r²SCAN predicts that the lead hafnium titanium oxide Pb2HfTiO6 (#225) ((001) plane strained biaxially by +2.25%) has a theoretical E_gap of 2.64 eV.
rSCAN gives gamma-silicon nitride (#227) (remark: doubtful: it includes the strain energy of another functional's geometry) a ΔE relative to P31c of 162.2 meV per atom.
rVV10 gives a 2D form of GeSb2S2Te2 (strained +0.8% along both in-plane axes) a mean nearest-neighbor separation of 2.842 Å, a vertical height h between the lowest and highest atoms of 10.87 Å, a minimum first-shell distance around Sb of 2.732 Å and a maximum first-shell bond length around antimony of 3.210 Å.
MACE-MPA-0+D3(BJ) (machine-learned potential) predicts that AuP2SbSe6 (#5) has a wavenumber of the lowest-lying optical phonon at the Brillouin zone centre (negative if imaginary) of -46.70 cm^-1.
PBEsol gives the niobium chromium nitride Nb3Cr2N5 (#12) ((100) plane strained biaxially by +3.6%) an average DOS within approximately ±0.2 eV of the Fermi level of 0.505 states/eV per atom, a spin polarization near E_F of 20.09 % and a highest spin moment of any atom of 2.841 Bohr magnetons.
PBEsol gives a sheet of WSe2 (on the lattice of WS2) an ionization energy of 5.01 eV.
PBEsol+U predicts that the tungsten chromium oxide WCrO6 (#123) has a magnetization M of 0.02 μB per atom.
PBEsol gives the barium strontium ruthenium oxide BaSrRu2O6 (#225) ((111) plane strained biaxially by -0.5%) a magnetization M of 0.31 μB per atom.
rev-vdW-DF2 predicts that In2TeSe (P4/mmm) (at 6 GPa) (remark: doubtful: the k-mesh, or the interpolation on it, may be too coarse) has an average DOS within approximately ±0.2 eV of the Fermi level of 0.491 states/eV per atom and an avg. Fermi velocity v_F of 6.953 10⁵ m/s.
PBE predicts that NiAs-type MoN (P63/mmc) has a cell volume per atom of 10.1 Å^3/atom. In the lab, MoN (P63mc) shows a volume of 10.01 Å³/atom (diffraction).
PBEsol predicts that copper thiophosphate (Cu3PS4) (#6) ((001) plane strained biaxially by +1.6%) (remark: doubtful) has an average in-plane normal stress (+ tensile, − compressive) of 2.684 GPa.
GFN1-xTB (tight binding) predicts that the niobium tungsten molybdenum sulfide Nb2WMoS8 (#156) (remark: doubtful: it relaxed to a cell whose proportions differ from the given one's by over 8%) has a cell volume per atom of 16.8 Å^3/atom.